DFT results

Calculations on orthorhombic MgGeN2 [Pna21] with GGA-PBEsol yield an a-axis lattice constant of 5.502 Å, a cell length b of 6.625 Å, a c-axis lattice parameter of 5.177 Å, a crystallographic density Dx of 4.399 g cm⁻³, an average nearest-neighbour interatomic distance of 1.914 Å and a shortest interatomic contact of 1.854 Å. In the lab, MgGeN2 (Pna21) shows a = 5.494, b = 6.611, c = 5.166 Å (wurtzite-derived orthorhombic, powder, on the paper's own axes) and a density of 4.41 g/cm³ (X-ray density, X-ray powder diffraction).

Calculations on Hf replacing Nb (HfNb) in ordered Ta0.6Nb0.4C [R-3m, no. 166] (25% Hf substitution) with GGA-PBEsol yield an a-axis lattice constant of 3.152 Å, a c-axis lattice parameter of 38.64 Å, an average bond length at the dopant site (6 nearest neighbors) of 2.272 Å and a volumetric strain based on volume per atom of 0.966 %.

Calculations on Ag replacing K (AgK) in ilmenite-type KSbO3 (1-in-8 replacement) with r²SCAN yield an a-axis lattice constant of 5.394 Å, a c-axis lattice parameter of 18.41 Å, an average bond length at the dopant site (6 nearest neighbors) of 2.771 Å and a volumetric strain based on volume per atom of 0.444 %.

With GGA-PBE, we obtain for Cd replacing Ag (CdAg) in Heusler LiAg2Sn [Fm-3m, no. 225] (6.25% Cd substitution) an a-axis lattice constant of 6.707 Å, an average bond length at the dopant site (8 nearest neighbors) of 2.965 Å and a volumetric strain based on volume per atom of 1.013 %.

Calculations on Br5 Cl1 Rb6 [C2/m, no. 12] with r²SCAN yield an a-axis lattice constant of 11.61 Å, a cell length b of 8.197 Å, a c-axis lattice parameter of 9.154 Å, a crystallographic density Dx of 3.811 g cm⁻³, an average nearest-neighbour interatomic distance of 3.519 Å and an average distance from Cl to its 8 nearest neighbors of 3.524 Å.

Calculations on a thin film exposing the (101) face of O2 Ti1 (thickness t ≈ 10 Å) with GGA-PBEsol yield an a-axis lattice constant of 4.594 Å, a cell length b of 5.455 Å, an average nearest-neighbour interatomic distance of 1.841 Å and a separation of the outermost nuclei along the surface normal of 8.882 Å.

Calculations on 4H-SiC [P63mc, no. 186] with GGA-PBE yield an a-axis lattice constant of 3.099 Å and a c-axis lattice parameter of 10.14 Å. When it is measured, a = 3.073, c = 10.05 Å (4H).

With GGA-PBEsol, we obtain for As replacing Se (AsSe) in ordered CdS0.5Se0.5 [P3m1, no. 156] (1-in-9 replacement) an a-axis lattice constant of 4.199 Å, a c-axis lattice parameter of 6.927 Å, an average bond length at the dopant site (4 nearest neighbors) of 2.571 Å and a volumetric strain based on volume per atom of -0.182 %.

Calculations on Ge replacing Ga (GeGa) (site 2 of 4) in Ga2 In1 N3 [P3m1, no. 156] (1-in-12 replacement) with GGA-PBEsol yield an a-axis lattice constant of 3.296 Å, a c-axis lattice parameter of 16.32 Å, an average bond length at the dopant site (4 nearest neighbors) of 1.923 Å and a volumetric strain based on volume per atom of 0.786 %.

With DFT-LDA, we obtain for O replacing B (OB) in AlB2-type MgB2 (1-in-16 replacement) an a-axis lattice constant of 3.070 Å, a c-axis lattice parameter of 3.520 Å, an average bond length at the dopant site (3 nearest neighbors) of 1.798 Å and a volumetric strain based on volume per atom of 3.655 %.

Calculations on Sn substituting for Y in TlYS2 [R-3m] (14.3% Sn) with r²SCAN yield an a-axis lattice constant of 4.015 Å, a c-axis lattice parameter of 22.43 Å, an average bond length at the dopant site (6 nearest neighbors) of 2.725 Å and a volumetric strain based on volume per atom of -0.452 %.

Calculations on Ca1 Mg2 [P63/mmc, no. 194] with GGA-PBEsol yield an a-axis lattice constant of 6.207 Å and a c-axis lattice parameter of 9.932 Å. Experimentally, it has a = 6.239, c = 10.146 Å (hexagonal).

Calculations on Mo replacing Ta (Mo_Ta) in Hf1 Ta1 V4 [F-43m, no. 216] (1-in-4 replacement) with GGA-PBE yield an a-axis lattice constant of 7.204 Å, an average bond length at the dopant site (16 nearest neighbors) of 3.016 Å and a volumetric strain based on volume per atom of -0.663 %.

With GGA-PBEsol, we obtain for Se replacing Br (SeBr) in Br1 Cr1 Li1 P1 [P3m1, no. 156] (1-in-9 replacement) an a-axis lattice constant of 3.532 Å, a c-axis lattice parameter of 6.374 Å, an average bond length at the dopant site (6 nearest neighbors) of 2.623 Å and a volumetric strain based on volume per atom of -0.886 %.

With GGA-PBE, we obtain for Hg replacing Ga (HgGa) in Bi1 Ga1 Pt6 [P4/mmm, no. 123] (1-in-4 replacement) an a-axis lattice constant of 4.097 Å, a c-axis lattice parameter of 8.034 Å, an average bond length at the dopant site (12 nearest neighbors) of 2.883 Å and a volumetric strain based on volume per atom of 1.022 %.

With GGA-PBE, we obtain for SrMg2As2 [P-3m1] (under -3% of biaxial strain in the (0001) plane (on the ordered crystal's own axes)) an a-axis lattice constant of 4.311 Å and a c-axis lattice parameter of 7.572 Å.

Calculations on Cd substituting for Al in GaAlP2 [P-4m2] (1 in 8) with GGA-PBE yield an a-axis lattice constant of 3.911 Å, a c-axis lattice parameter of 5.531 Å, an average bond length at the dopant site (4 nearest neighbors) of 2.525 Å and a volumetric strain based on volume per atom of 1.270 %.

With r²SCAN, we obtain for zircon-type YVO4 an a-axis lattice constant of 7.131 Å and a c-axis lattice parameter of 6.296 Å. Experiment gives YVO4 (I41/amd) a = 7.144 Å (tetragonal).

With GGA-PBE, we obtain for vanadium replacing Ti in ordered Zr0.5Ti0.5O2 [Pmn21, no. 31] (1-in-4 replacement) an a-axis lattice constant of 3.946 Å, a cell length b of 6.309 Å, a c-axis lattice parameter of 9.222 Å, an average bond length at the dopant site (5 nearest neighbors) of 1.900 Å and a volumetric strain based on volume per atom of -0.661 %.

With GGA-PBEsol, we obtain for C3 Nb2 Ta1 [P-3m1, no. 164] an a-axis lattice constant of 3.144 Å, a c-axis lattice parameter of 7.705 Å, a crystallographic density Dx of 10.14 g cm⁻³, an average nearest-neighbour interatomic distance of 2.217 Å and a shortest interatomic contact of 2.216 Å.

With PBE+D3(BJ), we obtain for Pt1 Se6 Sn1 Ti1 [P3m1, no. 156] an a-axis lattice constant of 3.712 Å and a c-axis lattice parameter of 16.77 Å.

Calculations on Sc2InAlN4 [P3m1] with GGA-PBEsol yield an a-axis lattice constant of 3.448 Å and a c-axis lattice parameter of 10.50 Å.

Calculations on Cl1 In2 P1 Pd3 [R3m, no. 160] with GGA-PBEsol yield an a-axis lattice constant of 5.705 Å and a c-axis lattice parameter of 13.81 Å.

Calculations on Ni3 Pt1 Si4 Ti4 [Pm, no. 6] with r²SCAN yield an a-axis lattice constant of 6.189 Å, a cell length b of 3.677 Å and a c-axis lattice parameter of 7.077 Å.

With GGA-PBEsol, we obtain for orthorhombic ZnGeN2 an a-axis lattice constant of 5.447 Å, a cell length b of 6.412 Å, a c-axis lattice parameter of 5.189 Å, a crystallographic density Dx of 6.085 g cm⁻³, an average nearest-neighbour interatomic distance of 1.899 Å and an average distance from Ge to its 4 nearest neighbors of 1.865 Å. When ZnGeN2 (Pna21) is measured, a = 6.44, b = 5.467, c = 5.191 Å (ordered orthorhombic, wurtzite-derived, Pna21 setting, x-ray diffraction, on the paper's own axes).

With GGA-PBE, we obtain for a freestanding sheet of Bi1 I6 La1 an a-axis lattice constant of 7.993 Å and a separation of the outermost nuclei along the surface normal of 3.631 Å.

With PBE+D3(BJ), we obtain for Cl substituting for Se (next to 3 Mo) in TaMoS2Se2 [R3m] (1 in 8) an a-axis lattice constant of 3.285 Å, a c-axis lattice parameter of 35.96 Å, an average bond length at the dopant site (3 nearest neighbors) of 2.479 Å and a volumetric strain based on volume per atom of -1.472 %.

With GGA-PBE, we obtain for K replacing Ba (KBa) in B6 Ba2 Mg1 O12 [R-3, no. 148] (1-in-4 replacement) an a-axis lattice constant of 7.155 Å, a c-axis lattice parameter of 17.21 Å, an average bond length at the dopant site (9 nearest neighbors) of 2.952 Å and a volumetric strain based on volume per atom of 0.970 %.

Calculations on La replacing Zr (LaZr) in ordered Hf0.25Zr0.5Ti0.25O2 [Cmmm, no. 65] (12.5% La substitution) with r²SCAN yield an a-axis lattice constant of 6.791 Å, a cell length b of 6.860 Å, a c-axis lattice parameter of 6.416 Å, an average bond length at the dopant site (6 nearest neighbors) of 2.333 Å and a volumetric strain based on volume per atom of 2.587 %.

With PBE+D3(BJ), we obtain for Re replacing Mo (ReMo) in Mo1 S4 Ta1 [P-6m2, no. 187] (1-in-4 replacement) an a-axis lattice constant of 3.220 Å, a c-axis lattice parameter of 11.87 Å, an average bond length at the dopant site (6 nearest neighbors) of 2.399 Å and a volumetric strain based on volume per atom of -1.686 %.

Calculations on S1 Sn1 [Pnma, no. 62] with GGA-PBEsol yield an a-axis lattice constant of 11.14 Å, a cell length b of 3.988 Å, a c-axis lattice parameter of 4.229 Å, a crystallographic density Dx of 5.332 g cm⁻³, an average nearest-neighbour interatomic distance of 2.626 Å and a shortest interatomic contact of 2.626 Å. Experiment gives S1 Sn1 (Pnma) a = 11.19, b = 3.98, c = 4.33 Å (295 K, synchrotron powder XRD, on the paper's own axes) and a density of 5.22 g/cm³ (orthorhombic, 298 K).

Calculations on Sb substituting for Si in diamond cubic Si [Fd-3m] (3.12% Sb) with r²SCAN yield an a-axis lattice constant of 5.466 Å, an average bond length at the dopant site (4 nearest neighbors) of 2.569 Å and a volumetric strain based on volume per atom of 1.478 %.